HfZrS₂Se₂ in Pm, +0.8% [010] uniaxial strain / PBE+D3(BJ) / volume: 23.1 Å³/atom
Ni₃In₂Sb₂ in C2/m, biaxial ε_∥ = +1.5%, (001) plane / DFT-r2SCAN / volume: 18.3 Å³/atom
SnGe3O8 in Cmmm / r2SCAN+rVV10 / volume: 10.0 Å³/atom
wurtzite-derived zinc silicon nitride, biaxial ε_∥ = +0.8%, (010) plane / MACE-MPA-0 (machine-learned potential) / volume: 10.7 Å³/atom
cubic rubidium cadmium fluoride in Pm3̄m / PBE+D4 / volume: 18.0 Å³/atom
Nb₃VO₈ in P2/m, biaxial ε_∥ = -4.5%, (001) plane / DFT-PBE / volume: 11.1 Å³/atom
Ag3Fe in Fm-3m / AM05 / volume: 15.6 Å³/atom
GeSn2N4 in P21/m, -1% uniaxial strain along [001] / AM05 / volume: 15.5 Å³/atom
Ca7MnIr2O12 in R32 / PBE+U / volume: 12.8 Å³/atom
Si3CSn2 in P3m1, +3% biaxial strain in the (0001) plane / rev-vdW-DF2 / volume: 22.2 Å³/atom
ScHf3 in P63/mmc / DFT-PBE / volume: 22.6 Å³/atom
spinel zinc indate in Fd3̄m, -2.4% [001] uniaxial strain / WC / volume: 12.8 Å³/atom
Hg₂Zn₂SeTe₃ in R3m / PET-OMAD-S (machine-learned potential) / volume: 29.8 Å³/atom
GaLuO3 in R3 / optB88-vdW / volume: 12.2 Å³/atom
Mo₃Mn₃Pt₂ in P6̄m2 / MACE-MPA-0 (machine-learned potential) / volume: 14.8 Å³/atom
LaPbAlNbO₆ in I4̄m2 / r2SCAN+rVV10 / volume: 12.0 Å³/atom
ZrTiS4 in P-3m1, +2.4% biaxial strain in the (0001) plane / DFT (LDA) / volume: 19.8 Å³/atom
InPbSi in P6₃/mmc, P = 1 GPa / DFT-PBEsol / volume: 23.4 Å³/atom
rorisite (CaFCl) in P4/nmm / SevenNet-l3i5 (machine-learned potential) / volume: 17.8 Å³/atom; vs measured: volume 17.23 Å³/atom (diffraction)
Sn₄Ge₉Si₃ in P3m1 / PET-OMAD-S (machine-learned potential) / volume: 25.0 Å³/atom
Na₄TiP₂O₉ in Cmme, +2% [001] uniaxial strain / DFT-r2SCAN / volume: 13.0 Å³/atom
HfW₂N₃ in I4/mmm / DFT-r2SCAN / volume: 10.9 Å³/atom
LiFe₆Ge₄ in R3̄m, biaxial ε_∥ = +1.5%, (0001) plane / PET-OMat-S (machine-learned potential) / volume: 13.2 Å³/atom; vs measured: unstrained LiFe6Ge4 (R-3m): volume 13.13 Å³/atom (diffraction)
GeSi2O6 in C222 / DFT-PBEsol / volume: 14.9 Å³/atom
SrTiO₃ (strontium titanate) in P4mm / SCAN / volume: 12.0 Å³/atom; vs measured: SrTiO3 (Pm-3m): volume 11.85 Å³/atom (diffraction)
Hf₃Ti₅Si₈ in Pmm2 / DFT (LDA) / volume: 15.1 Å³/atom
W2Se3S in Pm / rev-vdW-DF2 / volume: 20.0 Å³/atom
Hf2FeIr5B2 in P4/mbm / DFT-PBE / volume: 13.7 Å³/atom
SiGe in P21/m, +1.2% biaxial strain in the (001) plane / GFN1-xTB (tight binding) / volume: 23.5 Å³/atom
TaNbCN in R3m / SevenNet-0 (machine-learned potential) / volume: 11.2 Å³/atom
CoAl₇ in Pmmm, biaxial ε_∥ = +1.5%, (001) plane / DFT (LDA) / volume: 14.5 Å³/atom
KLiO in P6₃/mmc / DFT-PBE / volume: 14.3 Å³/atom